{"formula": "tetragonal Li₂HgS₂", "sg": "P4̄m2", "xc": "HSE06", "calculated smallest valence-to-conduction band separation at the same k-point [eV]": 1.96}
{"formula": "tetragonal Fe₃Co", "sg": "P4/mmm", "case": "transition: Curie", "xc": "PBE force theorem", "Curie–Weiss temperature from the magnetic force theorem [K]": 2056, "magnon bandwidth W (force theorem) [meV]": 970, "magnon stiffness calculated with the force theorem [meV Å²]": 489}
{"formula": "alpha-TeO₂", "sg": "P4₁2₁2", "xc": "r2SCAN", "atomic volume [Å3/atom]": 15.1, "measured": "volume 14.66 Å³/atom (diffraction)"}
{"formula": "LaOF", "sg": "Pnma", "xc": "HSE06", "calculated bandgap [eV]": 6.11}
{"formula": "Li7Ca2N", "sg": "P2/m", "xc": "r2SCAN+rVV10", "calculated density [g/cc]": 1.07, "energy above the convex hull of competing phases [meV atom⁻¹]": 22, "cohesive energy [eV/atom]": 2.31, "electronic density of states at the Fermi level N(E_F) [per eV per atom]": 0.39}
{"formula": "NbFeP", "sg": "Pnma", "xc": "r2SCAN", "shear modulus G [GPa]": 150, "Young's modulus [GPa]": 379}
{"formula": "cubic Cs₂NaLaBr₆", "xc": "r2SCAN+rVV10", "calculated density [g/cc]": 4.00, "energy above the convex hull of competing phases [meV atom⁻¹]": 24, "cohesive energy [eV/atom]": 3.69, "measured": "Cs2NaLaBr6 (elpasolite): density 3.93 g/cm³ (single crystal, Ce-doped)"}
{"formula": "monoclinic Zn₂P₂S₆", "sg": "C2/m", "xc": "HSE06", "formation energy from the elements [eV/atom]": -0.51}
{"formula": "Ba3P14", "sg": "P1", "xc": "r2SCAN+rVV10", "atomic volume [Å3/atom]": 26.6, "measured": "Ba3P14 (P21/c): volume 24.94 Å³/atom (diffraction)"}
{"formula": "tetragonal Pd₃CuZn₂", "sg": "P4/mmm", "xc": "r2SCAN", "atomic volume [Å3/atom]": 13.6}
{"formula": "tetragonal TlGaSe₂", "sg": "I4/mcm", "xc": "r2SCAN", "atomic volume [Å3/atom]": 26.7, "measured": "volume 26.01 Å³/atom (diffraction)"}
{"formula": "hexagonal KInTe", "sg": "P6₃/mmc", "xc": "HSE06", "calculated smallest valence-to-conduction band separation at the same k-point [eV]": 1.27}
{"formula": "rhombohedral Tl₃TcO₅", "sg": "R3̄", "xc": "r2SCAN", "calculated density [g/cc]": 6.73, "energy above the convex hull of competing phases [meV atom⁻¹]": 87, "cohesive energy [eV/atom]": 4.08}
{"formula": "orthorhombic LiMnCl₄", "sg": "Fdd2", "xc": "r2SCAN+U", "largest local moment [μ_B]": 3.77, "magnetization [T]": 0.36, "ferromagnetic stabilization energy relative to the lowest competing magnetic order [meV per magnetic atom]": 5.3}
{"formula": "cubic Cs₂CdGeCl₆", "sg": "Fm3̄m", "xc": "r2SCAN", "formation energy from the elements [eV/atom]": -1.64}
{"formula": "CsVF3", "sg": "P63/mmc", "xc": "r2SCAN", "calculated smallest valence-to-conduction band separation at the same k-point [eV]": 2.64}
{"formula": "senarmontite (Sb₂O₃)", "xc": "r2SCAN", "ε_elec from r2SCAN": 4.12}
{"formula": "orthorhombic KAuO₂", "sg": "Cmcm", "xc": "DD-r2SCANH with spin-orbit coupling", "calculated bandgap [eV]": 4.63}
{"formula": "trigonal CsPt₂O₃", "sg": "P3̄m1", "xc": "r2SCAN+rVV10", "atomic volume [Å3/atom]": 17.9}
{"formula": "LiEuTi2O6", "sg": "R3", "xc": "the free ion's multiplets", "μ_eff (free f ion, 300 K) [μ_B]": 3.1}
{"formula": "rhombohedral FeTeCl₇", "sg": "R3m", "xc": "PBE", "calculated smallest valence-to-conduction band separation at the same k-point [eV]": 1.56}
{"formula": "tetragonal MnWO₄", "sg": "I4₁md", "xc": "r2SCAN", "largest local moment [μ_B]": 3.94, "magnetization [T]": 0.00, "ferromagnetic stabilization energy relative to the lowest competing magnetic order [meV per magnetic atom]": -30, "measured": "MnWO4 (wolframite, monoclinic P2/c): ordered moment 4.5 μB (for Mn, 9 K, neutron diffraction)"}
{"formula": "rhombohedral Cu₄TiS₄", "sg": "R3m", "xc": "PBE", "atomic volume [Å3/atom]": 18.4}
{"formula": "orthorhombic K₂Hg₃Te₄", "sg": "C222", "xc": "HSEsol", "formation energy from the elements [eV/atom]": -0.53}
{"formula": "Hg2TeCl2", "sg": "P21/m", "xc": "r2SCAN+rVV10", "calculated density [g/cc]": 6.82, "energy above the convex hull of competing phases [meV atom⁻¹]": 51, "cohesive energy [eV/atom]": 1.92}
{"formula": "EuCl3", "sg": "P63/m", "xc": "r2SCAN", "largest local moment [μ_B]": 6.25, "magnetization [T]": 0.69, "ferromagnetic stabilization energy relative to the lowest competing magnetic order [meV per magnetic atom]": 3}
{"formula": "tetragonal KBaOsO₄", "sg": "I4mm", "xc": "r2SCAN", "formation energy from the elements [eV/atom]": -1.93}
{"formula": "rhombohedral CsAuCl₂", "sg": "R3̄m", "xc": "r2SCAN+rVV10", "calculated density [g/cc]": 5.02, "energy above the convex hull of competing phases [meV atom⁻¹]": 89, "cohesive energy [eV/atom]": 3.13}
{"formula": "tetragonal AgV₂O₂F₅", "sg": "I4/mmm", "xc": "a learned potential, on a structure that the potential relaxed and DFT didn't", "mean atomic volume of the structure optimised with a machine-learned potential and not with DFT [Å3/atom]": 12.12, "MLIP formation energy (MLIP-relaxed structure, no DFT relaxation) [eV/atom]": -2.511, "energy relative to competing phases from a machine-learning potential, on a geometry optimized with the potential but not with DFT [meV atom⁻¹]": 10}
{"formula": "β-tin Ge", "sg": "I4₁/amd", "xc": "r2SCANh", "calculated density [g/cc]": 6.53, "measured": "Ge (diamond, Fd-3m): density 5.32 g/cm³ (298 K)"}
{"formula": "monoclinic LiPO₃", "sg": "C2/c", "xc": "HSE06", "calculated bandgap [eV]": 8.11}
{"formula": "hexagonal CaTe", "sg": "P6₃/mmc", "xc": "PBE", "calculated density [g/cc]": 4.21, "energy above the convex hull of competing phases [meV atom⁻¹]": 34, "cohesive energy [eV/atom]": 3.78, "measured": "CaTe (B1, Fm-3m): density 4.33 g/cm³; CaTe (Fm-3m): cohesive energy 662 kJ/mol, or 3.43 eV per atom (heats of formation)"}